First-principles data

## NdPO4 (P6222), (21-30) surface, ending in O (out of NdPO6) over O, NdP (out of Nd2P2O2), O, 3 O (out of NdPO6), O, O, Nd2P2O (out of Nd2P2O2) and O, from the bulk band edges
r2SCAN results
remark: 4f levels left out
VBM depth below vacuum: 7.80 eV

## Li2SnTeO6 (010) (Pnn2), O-terminated, with 2 O beneath, from the bulk band edges
r2SCAN results
VBM depth below vacuum: 8.09 eV

## Cs2PdSb2 (Cmcm), (110) surface, ending in Cs over Sb and Cs, from the bulk band edges
r2SCAN+rVV10 results
VBM depth below vacuum: 2.64 eV

## MgSb2O6 (P42/mnm), (110) surface, ending in 3 O over Mg2Sb4O6, from the bulk band edges
r2SCAN results
VBM depth below vacuum: 8.36 eV

## Ba2La2CoTe2O12 (01-15) (R-3), LaO2-terminated, with Ba beneath, from the bulk band edges
HSE06 results
VBM depth below vacuum: 5.42 eV

## cubic Mg3P2 (211), terminated by a half layer of Mg2P2, with MgP beneath, from the bulk band edges
r2SCAN results
VBM depth below vacuum: 5.62 eV

## Pr(HF)(BF4)2F (10-1) (P21/m), terminated by F (out of 4 F), with F (out of F2B), H, FB (out of F2B), 3 F (out of 4 F) and FB beneath, from the bulk band edges
HSE06 results
remark: 4f levels left out
VBM depth below vacuum: 12.16 eV

## ThTe2I2 (11-2) (C2/m), TeI-terminated, with Th beneath, from the bulk band edges
HSE06 results
VBM depth below vacuum: 5.71 eV

## Gd3CuSiS7 (10-10) (P63), S-terminated, with S and Gd beneath, from the bulk band edges
HSE06 results
VBM depth below vacuum: 6.24 eV

## manganosite (MnO), (210) facet, MnO-terminated, with MnO beneath, from the bulk band edges
HSE06 results
VBM depth below vacuum: 4.80 eV

## Ag2InAlSe4 (110) (I-4), Se-terminated, with AgIn beneath, from the bulk band edges
HSE06 results
VBM depth below vacuum: 6.17 eV

## Ga2SnO4 (100) (Ama2), SnO-terminated, with O beneath, from the bulk band edges
r2SCAN results
VBM depth below vacuum: 6.46 eV

## CoCr2Se4 (100) (C2/m), Cr-terminated, with Se beneath, from the bulk band edges
r2SCAN results
VBM depth below vacuum: 6.39 eV

## SrAl2SiO3N2 (001) (P212121), O-terminated, with SrAlO beneath, from the bulk band edges
r2SCAN results
VBM depth below vacuum: 5.24 eV

## LaC6N9 (001) (Cmcm), N-terminated, with 2 C beneath, from the bulk band edges
r2SCAN results
VBM depth below vacuum: 7.27 eV

## Ag2Ga2Te3S (C2), (11-1) surface, ending in GaTe over Te, from the bulk band edges
r2SCAN+rVV10 results
VBM depth below vacuum: 5.33 eV

## Mg3HgS4 (210) (P-43m), terminated by a half layer of Mg, with S beneath, from the bulk band edges
r2SCAN results
VBM depth below vacuum: 6.43 eV

## palmierite-type Ba3Nb2O8 (10-11), terminated by a half layer of Ba, with Ba and O beneath, from the bulk band edges
HSE06 results
VBM depth below vacuum: 5.79 eV

## CsTaB2O6 (110) (Pmn21), BO2-terminated, with 2 O beneath, from the bulk band edges
HSE06 results
VBM depth below vacuum: 7.03 eV

## MnTiO4 (11-1) (P21/c), O-terminated, with MnTiO2 beneath, from the bulk band edges
HSE06 results
VBM depth below vacuum: 8.50 eV

## CdI2-type TiCl2 (11-21), terminated by a half layer of Cl, with a half layer of Ti, a half layer of Cl and Cl beneath, from the bulk band edges
HSE06 results
VBM depth below vacuum: 5.09 eV

## Cu2AlBSe4 (102) (I-4), Se-terminated, with Cu2AlBSe2 beneath, from the bulk band edges
HSE06 results
VBM depth below vacuum: 5.90 eV

## RbVBr3 (10-10) (P63cm), terminated by a half layer of Br, with RbVBr beneath, from the bulk band edges
r2SCAN+U+rVV10 results
VBM depth below vacuum: 5.74 eV

## γ-Sn3N4 (211), terminated by a half layer of Sn2N4, with N beneath, from the bulk band edges
HSE06 results
VBM depth below vacuum: 6.78 eV
experiment: Sn3N4 (Fd-3m): ionisation energy 5.9 eV (film)